Calculated properties

- carbon dioxide (space group #180), under 12 GPa pressure: AM05 cell volume per atom 8 Å3/atom; vs experimental value: CO2 (Pa-3) at ambient pressure: volume 14.82 Å³/atom (150 K, diffraction)
- Sb1 Se3 Y1 (space group #71), constrained to the BiSbSe3 lattice: DFT (PBE) mean nearest-neighbor separation 2.834 Å, avg. NN distance at the Y site (6 neighbors) 2.930 Å
- Au1 In1 Sn2 (space group #164): PET-OMAD-S (machine-learned potential) (remark: without LO-TO splitting) highest-frequency Γ mode without LO–TO splitting 131 cm⁻¹
- magnesium silicon nitride (space group #160), +3% equibiaxial strain in (0001): DFT (PBE) lattice strain Δd/d_0 of the (0001) planes -0.983 %